Calculations on CdSnSe2 (space group P4/mmm) with r²SCAN yield an E_f of -0.52 eV per atom.
Calculations on cubic rubidium hexabromostannate(IV) (+1% biaxial strain in the (110) plane) with HSE06@PBE yield a computed bandgap energy of 2.32 eV.
With Stillinger-Weber (force field), we obtain for ordered Cd0.75Hg0.25S (space group P-43m) (on the lattice of Cd3HgSe4) a bulk elastic modulus of 45 GPa.
With PET-OMAD-S (machine-learned potential), we obtain for Zn2CdMgO4 (space group P3m1) (-1.5% biaxial strain in the (0001) plane) a V/N of 12.6 Å³/atom.
Experiment gives BiTaO4 (phase not stated) a density of 9.149 g/cm³ (from XRD lattice parameters). Calculations on bismuth orthotantalate (space group Cmmm) with GGA-PBE yield a mass density of 8.639 g/cm^3, a mean NN distance of 2.057 angstrom, a lattice parameter a of 7.257 angstrom, a unit cell dimension b of 7.396 angstrom, a c-axis lattice parameter of 3.251 angstrom and a mean Ta-site bond distance (CN = 6) of 2.030 angstrom.
Calculations on SiGe (space group Imm2) with GGA-PBEsol yield a polycrystalline shear wave velocity of 3.789 km/s and an elastic Debye temperature θD of 450.4 K.
With GGA-PBE, we obtain for V3HfO8 (space group Immm) a V/N of 10.6 Å³/atom.
Calculations on AlCoPd2 (space group P3m1) (at 2.5 GPa) with EAM (force field) (remark: doubtful: it relaxed to a cell whose proportions differ from the given one's by over 8%) yield a V/N of 14.1 Å³/atom.
With rev-vdW-DF2, we obtain for Ni3Li2F8 (space group R-3m) a mass density of 3.858 g/cm^3, a mean NN distance of 2.009 angstrom, a lattice parameter a of 5.898 angstrom, a c-axis lattice parameter of 14.65 angstrom and a mean Ni-site bond distance (CN = 6) of 2.010 angstrom.
With PET-OMat-S (machine-learned potential), we obtain for ordered Cd0.5Hg0.5S (space group P3m1) (+1% uniaxial strain along [11-20]) a V/N of 26.7 Å³/atom.
With GGA-PBEsol, we obtain for Sn3Cu2Au6Pd (space group P-3m1) (at 6 GPa) a mass density of 14.74 g/cm^3, a mean NN distance of 2.681 angstrom and an average distance from the Au site to the atoms in its nearest-neighbour shell of 2.939 angstrom.
Calculations on Au3CsO2 (space group P-3m1) (-1.5% biaxial strain in the (10-10) plane) with GGA-PBE yield a perpendicular strain ε⊥ along the (10-10) normal of 1.542 %.
Calculations on HfSnO4 (space group Cmmm) (+0.5% biaxial strain in the (001) plane) with GGA-PBE yield a V/N of 12.8 Å³/atom.
With GGA-PBE, we obtain for FeHo2C4 (space group Ibam) a lattice parameter a of 7.452 angstrom, a unit cell dimension b of 9.565 angstrom and a c-axis lattice parameter of 5.012 angstrom.
With r²SCAN, we obtain for PdPtFe2 (space group P4/mmm) (-3% biaxial strain in the (100) plane, other dimensions held) a net spin moment of 1.69 Bohr magnetons per atom.
Calculations on ScInSi2O7 (space group C2) with PBE0 yield a computed bandgap energy of 6.22 eV.
With r²SCAN, we obtain for Cs2InTlH6 (space group Fm-3m) (remark: doubtful: it includes the strain energy of another functional's geometry) an E_f of -0.08 eV per atom.
Calculations on cubic SrTiO3 (space group Pm-3m) (-1% uniaxial strain along [110]) with rigid-ion Morse (force field) yield a strain energy of 0.980 meV/atom and a uniaxial stress (tension positive) of -2.617 GPa.
Calculations on a two-dimensional crystal of Sb2PCl2I with GGA-PBEsol yield a mean NN distance of 2.642 angstrom, a geometric thickness (center to center of the outermost atoms) of 8.222 angstrom, a lattice parameter a of 3.937 angstrom, a unit cell dimension b of 8.451 angstrom and an average distance from the Sb site to the atoms in its nearest-neighbour shell of 2.939 angstrom.
Calculations on Ge2Sb2Se5 (space group Cm) with GGA-PBE (remark: doubtful: the gap is so narrow that the bands may be crossed or inverted) yield a computed lowest direct band-gap energy E_dir of 0.226 eV.
Calculations on AuCu3-type lanthanum tristannide with PET-MAD-S 1.6 (machine-learned potential) yield a lowest zone-center optical phonon frequency (negative if imaginary) of 45.37 cm^-1.
In the lab, GaP (F-43m) shows a smallest direct gap of 2.9 eV (0 K). Calculations on zinc-blende gallium(III) phosphide with HSE yield a computed lowest direct band-gap energy E_dir of 2.567 eV.
When unstrained AgCl (Fm-3m) is measured, the smallest direct gap is 5.1 eV (roughly, at an unstated temperature, from the absorption edge). With HSE06@PBE, we obtain for rock-salt AgCl (space group Fm-3m) (+3% shear strain between [001] and [110]) a computed lowest direct band-gap energy E_dir of 4.124 eV.
Calculations on W2MoO9 (space group Cmmm) with SevenNet-0 (machine-learned potential) yield a V/N of 15.7 Å³/atom.
With SevenNet-l3i5 (machine-learned potential), we obtain for SnHgPt6 (space group R-3m) an E_f of -0.10 eV per atom.
Calculations on ordered Mg0.5Cd0.5F2 (space group Cmmm) (+0.5% biaxial strain in the (001) plane) with GGA-PBEsol yield a strain energy of 0.147 meV/atom and an average of the two in-plane principal stresses (tension taken as positive) of 0.690 GPa.
With optB88-vdW, we obtain for Nb3Hf3C4 (space group P3m1) (at 5 GPa) a DOS within ~0.2 eV of EF of 0.503 states/eV per atom.
Experiment gives ZrO2 (P21/c) a smallest direct gap of 5.3 eV (monoclinic, electron energy loss spectroscopy). With revPBE, we obtain for baddeleyite (zirconium oxide) a computed lowest direct band-gap energy E_dir of 3.751 eV.
With GGA-PBEsol, we obtain for Pd2PtNi5 (space group Cmmm) (on the lattice of Fe2PtNi5) a mean NN distance of 2.480 angstrom and a mean Pd-site bond distance (CN = 12) of 2.520 angstrom.
Calculations on Zn7S5Se2 (space group I-4m2) with PBE+D3 yield a computed lowest direct band-gap energy E_dir of 1.918 eV.
With PBE+D3(BJ), we obtain for W2Mo2S3Se5 (space group P3m1) (-1% biaxial strain in the (0001) plane) a V/N of 18.6 Å³/atom.
Calculations on NbBa2ScO6 (space group P4/mmm) (+1.6% biaxial strain in the (001) plane, other dimensions held) with r²SCAN yield a strain energy of 7.942 meV/atom and an average of the two in-plane principal stresses (tension taken as positive) of 5.833 GPa.